First-principles data

| Compound | Space group | Case | Theory | Result | measured |
|---|---|---|---|---|---|
| LuBiC3N6 | R3, #146 | +2% (0001) biaxial strain | r2SCANh | calculated energy band gap 3.99 eV | - |
| ScHf2VC4 | P2/m, #10 | - | r2SCAN | crystallographic density D_x 9.028 g cm⁻³; mean nearest-neighbor separation 2.219 angstrom; a 5.491 angstrom; b lattice parameter 3.201 angstrom; cell length c 5.548 angstrom; β (conventional cell) 109.2 deg | - |
| In4HgSe3 | P2/c, #13 | - | PBEsol | near-Fermi-level density of states (DOS, window half-width ≈ 0.4 eV) 0.313 states/eV per atom | - |
| WMoS3Se | - | sheet, -1% uniaxial strain in its plane, at right angles to a shortest lattice vector | revTPSS | harmonic mean of the directional hole effective masses 0.500 m_0 | - |
| AuZn5 | Amm2, #38 | - | HSE06 | calculated energy band gap 0.00 eV | - |
| C2N2O6S2 | C2/c, #15 | under 4.5 GPa pressure | r2SCAN+D3(BJ) | electron band mass 2.86 m_0 | - |
| SrLi4Ge3 | P4/mmm | - | MACE-MPA-0 (machine-learned potential) | lowest ω_opt(Γ) (< 0 if imaginary) 64.56 cm⁻¹ | - |
| CO2 | P42/mnm, #136 | under 3 GPa pressure | LDA | volume 10.5 Å³/atom | CO2 (Pa-3) at ambient pressure: volume 14.82 Å³/atom (150 K, diffraction) |